Calculations on a Nb atom occupying a Ti lattice site (Nb_Ti) in N1 O1 Ti1 Zr1 (R3m, No. 160) (14.3% Nb) with r2SCAN meta-GGA yield an a-axis lattice constant of 3.153 angstrom, a cell parameter along the c axis of 15.39 angstrom, an average distance from the dopant site to its 6 nearest neighbors of 2.290 angstrom and a volumetric strain based on volume per atom of 0.739 %.

Calculations on Hf2 N2 Se1 (P3̄m1, No. 164) with r2SCAN meta-GGA yield an a-axis lattice constant of 3.601 angstrom, a cell parameter along the c axis of 6.614 angstrom, a mass density of 10.37 g/cm^3, a mean distance to the closest neighbouring atom of 2.277 angstrom and a shortest interatomic distance of 2.122 angstrom.

With DFT (PBEsol), we obtain for an O atom occupying a N lattice site (O_N) (next to 3 Al and 3 Y) in ordered YSc₀.₅Al₀.₅N₂ (R3m, No. 160) (1 in 16) an a-axis lattice constant of 3.239 angstrom, a cell parameter along the c axis of 31.62 angstrom, an average distance from the dopant site to its 6 nearest neighbors of 2.326 angstrom and a volumetric strain based on volume per atom of -0.308 %.

Calculations on a P atom occupying a S lattice site (P_S) in tetragonal palladium(II) sulfide (1 in 16) with DFT (PBE) yield an a-axis lattice constant of 6.501 angstrom, a cell parameter along the c axis of 6.722 angstrom, an average distance from the dopant site to its 4 nearest neighbors of 2.323 angstrom and a volumetric strain based on volume per atom of 0.029 %.

With DFT (PBE), we obtain for an Al atom occupying a Zn lattice site (Al_Zn) (site 4 of 4) in Cu1 Mg1 O6 Zn4 (P3m1, No. 156) (25% Al) (remark: doubtful: the cells may differ in a second way, such as a distortion that only some of them made, so their differences needn't come from the stated change) an a-axis lattice constant of 3.316 angstrom, a cell parameter along the c axis of 15.33 angstrom, an average distance from the dopant site to its 4 nearest neighbors of 1.929 angstrom and a volumetric strain based on volume per atom of -1.552 %.

With DFT (PBEsol), we obtain for a N atom occupying a C lattice site (N_C) in wurtzite silicon carbide (1 in 18) an a-axis lattice constant of 3.079 angstrom, a cell parameter along the c axis of 5.026 angstrom, an average distance from the dopant site to its 4 nearest neighbors of 1.908 angstrom and a volumetric strain based on volume per atom of -0.403 %.

With DFT (PBEsol), we obtain for Mo4 Nb3 (C2/m, No. 12) an a-axis lattice constant of 18.25 angstrom, a b-axis lattice constant of 4.499 angstrom, a cell parameter along the c axis of 2.766 angstrom, a mass density of 9.740 g/cm^3, a mean distance to the closest neighbouring atom of 2.729 angstrom and a conventional unit-cell parameter β of 95.89 °.

With DFT (PBEsol), we obtain for LiO (P-62m) an a-axis lattice constant of 5.325 angstrom and a cell parameter along the c axis of 3.935 angstrom.

Calculations on Li2 Na3 O6 Re1 (C2, No. 5) with DFT (PBEsol) yield an a-axis lattice constant of 5.392 angstrom, a b-axis lattice constant of 9.460 angstrom and a cell parameter along the c axis of 5.531 angstrom.

When NbN (P63/mmc) is measured, a = 2.968, c = 5.549 Å (δ', anti-NiAs type, 298 K). When NbN (fcc, Fm-3m) is measured, the density is 8.47 g/cm³. With DFT (PBEsol), we obtain for anti-NiAs-type niobium mononitride an a-axis lattice constant of 2.953 angstrom, a cell parameter along the c axis of 5.494 angstrom, a mass density of 8.557 g/cm^3, a mean distance to the closest neighbouring atom of 2.189 angstrom and a shortest interatomic distance of 2.189 angstrom.

Calculations on ordered W₀.₅Mo₀.₅N (P3m1, No. 156) with DFT (PBEsol) yield an a-axis lattice constant of 2.902 angstrom, a cell parameter along the c axis of 6.316 angstrom, a mass density of 11.09 g/cm^3, a mean distance to the closest neighbouring atom of 1.979 angstrom and a shortest interatomic distance of 1.974 angstrom.

Calculations on a N atom occupying an O lattice site (N_O) (site 1 of 3) in C1 O6 Si2 (C2, No. 5) (16.7% N) with DFT-LDA yield an a-axis lattice constant of 7.594 angstrom, a b-axis lattice constant of 4.895 angstrom, a cell parameter along the c axis of 4.979 angstrom, a ⟨dNN⟩ at the dopant site of 1.394 angstrom and a volumetric strain based on volume per atom of 2.215 %.

With DFT (PBEsol), we obtain for Ni1 Pd1 Si4 (R3̄m, No. 166) an a-axis lattice constant of 3.941 angstrom and a cell parameter along the c axis of 19.38 angstrom.

Calculations on a Na atom occupying a Mg lattice site (Na_Mg) (site 1 of 2) in Mg₂SiO₄ (magnesium orthosilicate) (P3̄m1, No. 164) (12.5% Na) with DFT (PBEsol) yield an a-axis lattice constant of 5.969 angstrom, a cell parameter along the c axis of 4.863 angstrom, an average distance from the dopant site to its 6 nearest neighbors of 2.240 angstrom and a volumetric strain based on volume per atom of 2.043 %.

As measured, Ni3N (P6322) has a = 4.622, c = 4.306 Å. As measured, Ni3N (hexagonal, P6322) has a density of 7.66 g/cm³. Calculations on Ni3N (P6322) with DFT (PBE) yield an a-axis lattice constant of 4.612 angstrom, a cell parameter along the c axis of 4.299 angstrom, a mass density of 7.969 g/cm^3, a mean distance to the closest neighbouring atom of 1.882 angstrom and a shortest interatomic distance of 1.882 angstrom.

With DFT (PBEsol), we obtain for ordered Mg₀.₂₅Zn₀.₇₅O (P3m1, No. 156) an a-axis lattice constant of 3.249 angstrom and a cell parameter along the c axis of 10.35 angstrom.

Calculations on a Hg atom occupying an In lattice site (Hg_In) in ordered In₀.₅Ga₀.₅P₀.₅Sb₀.₅ (P3m1, No. 156) (1 in 9) with DFT (PBEsol) yield an a-axis lattice constant of 4.163 angstrom, a cell parameter along the c axis of 7.123 angstrom, an average distance from the dopant site to its 4 nearest neighbors of 2.665 angstrom and a volumetric strain based on volume per atom of -0.958 %.

With DFT (PBEsol), we obtain for Ba3 O9 Ti2 Zr1 (P3̄m1, No. 164) an a-axis lattice constant of 5.726 angstrom and a cell parameter along the c axis of 7.021 angstrom.

Calculations on Mo1 Se1 Te1 (P6̄m2, No. 187) with PBE+D3(BJ) yield an a-axis lattice constant of 3.384 angstrom and a cell parameter along the c axis of 13.21 angstrom.

With DFT (PBEsol), we obtain for Al1 In2 O6 Y1 (R3, No. 146) an a-axis lattice constant of 5.415 angstrom and a cell parameter along the c axis of 13.90 angstrom.

With PBE+D3(BJ), we obtain for an I atom occupying a Se lattice site (I_Se) (site 5 of 7) in ordered SnS₀.₂₅Se₁.₇₅ (P3m1, No. 156) (1 in 21) an a-axis lattice constant of 3.839 angstrom, a cell parameter along the c axis of 24.21 angstrom, an average distance from the dopant site to its 3 nearest neighbors of 3.079 angstrom and a volumetric strain based on volume per atom of 2.342 %.

Calculations on a Mg atom occupying an Ag lattice site (Mg_Ag) in Ag1 Cu1 In4 (I422, No. 97) (12.5% Mg) with r2SCAN meta-GGA (remark: doubtful: differences from other cells or methods may come from unequal k-meshes, smearings or other settings) yield an a-axis lattice constant of 6.834 angstrom and a cell parameter along the c axis of 5.410 angstrom.

Calculations on Cd1 Te3 Zn2 (I4̄m2, No. 119) with DFT (PBEsol) yield an a-axis lattice constant of 4.384 angstrom, a cell parameter along the c axis of 18.67 angstrom, a mass density of 5.793 g/cm^3, a mean distance to the closest neighbouring atom of 2.664 angstrom and a shortest interatomic distance of 2.638 angstrom.

Experiment gives Sr2MoO4 (I4/mmm) a = 3.918, c = 12.854 Å (powder X-ray diffraction). Calculations on layered perovskite Sr₂MoO₄ with DFT (PBE) yield an a-axis lattice constant of 3.925 angstrom, a cell parameter along the c axis of 12.97 angstrom, a mass density of 5.571 g/cm^3, a mean distance to the closest neighbouring atom of 2.143 angstrom and an average nearest-neighbor distance around Mo (CN = 6) of 2.014 angstrom.